We ran LDA on δ′-NbN (P63/mmc) (+1% uniaxial strain along [0001]) and found that its density of states within about 0.2 eV of the Fermi energy is 0.193 states/eV per atom, its mean Fermi velocity ⟨v_F⟩ is 4.743 10⁵ m/s, its E(ε) − E(0) is 1.864 meV atom⁻¹ and its σ_uniaxial (tensile > 0) is 6.059 GPa. When Au1 Bi8 Pd1 (C222) (-0.75% uniaxial strain along [010]) is calculated with PET-OMat-S (machine-learned potential), the mean atomic volume is 29 Å³ per atom. When a freestanding sheet of Ga1 K1 S1 Se1 is calculated with HSEsol (remark: doubtful: this k-mesh is coarse for a metal), the work function φ is 6.1 eV. When Al1 Ga2 N3 (Cmc2₁) (+3.6% uniaxial strain along [010]) is calculated with HSE06@PBE, the computed minimum direct band gap is 3.770 eV. In the lab, Al1 Ga2 N3 (alloy, P63mc) shows a band gap of 4.09 eV (film, photoluminescence peak). We ran rev-vdW-DF2 on F1 Sb1 W1 (P6̄m2) and found that its mean atomic volume is 18 Å³ per atom. We ran PBEsol on In4PO4I (C2/m) (+3% uniaxial strain along [100]) and found that its mean atomic volume is 19 Å³ per atom. We ran PBE on Ca1 Cu2 O2 (I4₁/amd) and found that its computed band gap is 1.6 eV. When Ag3 Bi1 Ga1 Ni3 (Pmm2) is calculated with PBEsol, the mean atomic volume is 16 Å³ per atom. When CoCu (P-6m2) (+1% uniaxial strain along [11-20]) is calculated with RPBE, the density of states within about 0.2 eV of the Fermi energy is 0.932 states/eV per atom, the mean Fermi velocity ⟨v_F⟩ is 3.366 10⁵ m/s, the spin polarization near E_F is -64.95 %, the largest local magnetic moment (spin contribution) is 1.671 μ_B, the E(ε) − E(0) is 0.615 meV atom⁻¹ and the σ_uniaxial (tensile > 0) is 1.583 GPa. When CsCl-type CsI (Pm-3m) (at 3 GPa) is calculated with PBEsol+D3(BJ), the mean atomic volume is 37 Å³ per atom. As measured, CsI (Pm-3m) at ambient pressure has a volume of 47.62 Å³/atom (diffraction). When FeCoC2O6 (R-3) (-0.8% biaxial strain in the (0001) plane) is calculated with SevenNet-l3i5 (machine-learned potential), the E(ε) − E(0) is 0.893 meV atom⁻¹ and the ⟨σ_∥⟩ (tension positive) is -1.815 GPa. When Mn1 Ni1 (P6̄m2) is calculated with WC (remark: not the ground state; doubtful), the density of states within about 0.2 eV of the Fermi energy is 1.500 states/eV per atom and the mean Fermi velocity ⟨v_F⟩ is 2.671 10⁵ m/s. We ran PBEsol on Ag1 Cd1 Cu1 (Imma) (-1% biaxial strain in the (010) plane) and found that its maximum distance from Cd to its first-shell neighbors is 3.263 Å and its ε_zz (z normal to the (010) plane) is 1.221 %. When PtPdSi2 (P21) is calculated with r2SCAN, the mean atomic volume is 15 Å³ per atom. When C1 Ge3 Sn4 (Amm2) is calculated with revPBE, the density of states within about 0.2 eV of the Fermi energy is 0.169 states/eV per atom. We ran PBEsol on ordered Ga₀.₇₅Al₀.₂₅P (P3m1) (+1% uniaxial strain along [0001]) and found that its static ε_r is 12.